First-principles data

AlRhRuTi in P4mm; PBEsol; polycrystalline shear modulus in the Voigt-Reuss-Hill approximation: 108.2 GPa; modulus of elasticity (Hill average): 279.2 GPa; single-crystal elastic constant C11: 348.3 GPa; single-crystal elastic constant C12: 177.6 GPa; single-crystal elastic constant C13: 135.3 GPa; single-crystal elastic constant C33: 400.6 GPa
gallium(I) iodide in C2/m; LDA (remark: without LO-TO splitting); highest-frequency Γ mode without LO–TO splitting: 326 cm-1
Nb4B2SnS in P-6m2; PET-OMat-S (machine-learned potential); polycrystalline shear modulus in the Voigt-Reuss-Hill approximation: 99.57 GPa; modulus of elasticity (Hill average): 246.6 GPa; single-crystal elastic constant C11: 270.7 GPa; single-crystal elastic constant C12: 87.72 GPa; single-crystal elastic constant C13: 112.6 GPa; single-crystal elastic constant C33: 247.0 GPa
SnLaO in P4/nmm; PBEsol; c-axis resistivity due to electron-phonon scattering at 300 K: 212.8 μΩ·cm; mean free path le of conduction electrons at 300 K: 7.021 nm
VCsN2 in Fd-3m; HSE06; mean atomic volume: 17.7 Å3/atom
CuBSSe in I212121; PBEsol; bulk modulus B: 114 GPa
BiTe2 in C2/m; BEEF-vdW; electronic DOS in a window of about ±0.2 eV centered on the Fermi energy: 0.219 states/eV per atom
ZnSiN2 in R3m, -1.5% biaxial strain in the (10-10) plane; r2SCAN+D3(BJ); lattice parameter c: 15.26 Å; volumetric mass density: 4.962 g/cm³; average nearest-neighbour interatomic distance: 1.759 Å; min. Si–1NN distance: 1.634 Å; maximum first-shell bond length around silicon: 1.634 Å; εzz (z normal to the (10-10) plane): 1.077 %
GaS2 in P1; r2SCAN; mean atomic volume: 23.0 Å3/atom
Y2MnFe3Al4C2 in Fmmm; r2SCAN; electronic DOS in a window of about ±0.4 eV centered on the Fermi energy: 0.553 states/eV per atom
Pd2VCd in P4/mmm; HISS; calculated bandgap: 0.00 eV
Sn2Pd in Fm-3m, +3% uniaxial strain parallel to [001]; revTPSS; electronic DOS in a window of about ±0.2 eV centered on the Fermi energy: 0.395 states/eV per atom; mean Fermi velocity ⟨vF⟩: 9.432 10⁵ m/s; σ_uniaxial (tensile > 0): 1.728 GPa
PbSnSi2O8 in Cmmm; r2SCAN (remark: without LO-TO splitting); highest-frequency Γ mode without LO–TO splitting: 825 cm-1
Zn3Be2S3Te2 in R3m; r2SCAN; minimum optical phonon frequency ω_min at the Γ point (imaginary modes negative): 40.00 cm-1
Bi2SnZn in I-42d, +0.75% uniaxial strain parallel to [001]; r2SCAN (remark: without LO-TO splitting); highest-frequency Γ mode without LO–TO splitting: 169 cm-1
indium monoantimonide in I4/m; HISS; calculated bandgap: 0.00 eV; vs experimental value: InSb (zincblende, F-43m): band gap 0.18 eV (298 K)
WAlSe3S in Amm2; SOGGA; maximum zone-centre phonon frequency ω_max of the modelled cell: 401.3 cm-1
Sn2Ir3Ti3Li3Si in Imm2; PET-OMat-S (machine-learned potential); polycrystalline shear modulus in the Voigt-Reuss-Hill approximation: 71.40 GPa; modulus of elasticity (Hill average): 184.1 GPa; maximum zone-centre phonon frequency ω_max of the modelled cell: 457.9 cm-1; energy of mixing ΔE_mix (reference states: LiTiIrSn and LiTiIrSi, both in space group F-43m): 6.196 meV atom⁻¹; Voigt-Reuss-Hill Poisson ratio ν_VRH: 0.289; speed of sound (longitudinal, polycrystalline): 5.087 km s⁻¹
ZrVC in I-42d; HSE06; ΔHf: -0.48 eV per atom
InBa5 in P4/mmm, ε_biax = -2.4% in the (100) plane; MACE-MPA-0 (machine-learned potential) (remark: without LO-TO splitting); highest-frequency Γ mode without LO–TO splitting: 87 cm-1
C3S in P-43m; r2SCAN+D4; maximum zone-centre phonon frequency ω_max of the modelled cell: 940.0 cm-1
dimagnesium silicate in P-3m1, +2.4% uniaxial strain parallel to [11-20]; PBEsol; strain energy: 2.349 meV atom⁻¹; σ_uniaxial (tensile > 0): 2.927 GPa
ordered Cs2CdSn0.5Si0.5 in Amm2; LDA (remark: doubtful: the gap is so narrow that the bands may be inverted); CBM effective mass: 0.35 m_0
L12 MnNi3 in Pm-3m, +2% uniaxial strain along [001]; PBEsol; mean atomic volume: 10.8 Å3/atom; vs experimental value: unstrained MnNi3 (Pm-3m): volume 11.60 Å³/atom (diffraction)
ordered AlP0.5As0.5 in P2_1/m; GW (G0W0 from PBEsol); calculated lowest direct bandgap: 0.874 eV
Hf6N2O in P-31m; TM; ΔHf: -1.51 eV per atom
PdRuTi4 in P4/mmm; r2SCAN+SOC; electronic DOS in a window of about ±0.2 eV centered on the Fermi energy: 0.660 states/eV per atom
Sn2AlLiO6 in R3; rigid-ion Morse (force field); mean atomic volume: 10.6 Å3/atom
zinc monoxide in F-43m; HSE06; calculated bandgap: 2.38 eV; vs experimental value: band gap 3.27 eV (zinc blende)
Ti2AuAgAl2 in P-6m2; PBEsol; ΔHf: -0.37 eV per atom
Ga2In5As3P4 in R3m; r2SCAN; ΔHf: -0.38 eV per atom
PtLaSb in F-43m; PBEsol; mean atomic volume: 25.8 Å3/atom